Simulation summary

CuCoCr2Te6 (P-4m2)
functional: r2SCAN+rVV10
remark: the magnetic order is undecided
net magnetic moment: 0.54 μB/atom

double perovskite Ba2CaIrO6
functional: HSE06
net magnetic moment: 0.00 μB/atom

TlSbSeS (P21/m)
functional: vdW-DF3-opt2
net magnetic moment: 0.00 μB/atom

cupric selenide (CuSe) (P-3m1)
functional: r2SCAN+rVV10
volume: 19.7 Å³/atom
lab value: CuSe (P63/mmc): volume = 19.31 Å³/atom (diffraction)